Simulation summary

1. Sc4Ti3O12 in R3m: r²SCAN (remark: without LO-TO splitting) highest phonon wavenumber at q = 0 (without LO–TO splitting) 828 1/cm
2. Rb2CdZn2GeTe6 in C2/c, (11-3) surface: r²SCAN (remark: perhaps lowered by a distortion) specific surface energy 0.3 J m⁻²
3. Re2OsC (10-11) in P-6m2: r²SCAN specific surface energy 3.8 J m⁻²
4. CoRhAl6 in P-6m2: r²SCAN V/N 15 A^3/atom
5. VCrAl2 in Fm-3m: r²SCAN formation energy -0.3 eV/atom
6. RbMnN2 in Fd-3m: r²SCAN computed bandgap energy 0.0 eV
7. Na6Zn5Mo11N22 in P3m1: PBEsol formation energy -0.5 eV/atom
8. BiScO3 in R3c: HSE06 formation energy -2.4 eV/atom
9. CuBe2CrO4 in P-3m1: r2SCAN+U shear modulus of elasticity 95 GPa, Young modulus 244 GPa
10. BaGaN in P4/nmm: r²SCAN formation energy -0.6 eV/atom
11. K2ZrO3 in Pnma: HSE06+D3 V/N 17 A^3/atom; vs observed: volume = 18.20 Å³/atom (diffraction)
12. ZnBe4Se5 in I-4: DD-r2SCANH with spin-orbit coupling DD-r2SCANH minimum direct gap minus fundamental gap 0.63 eV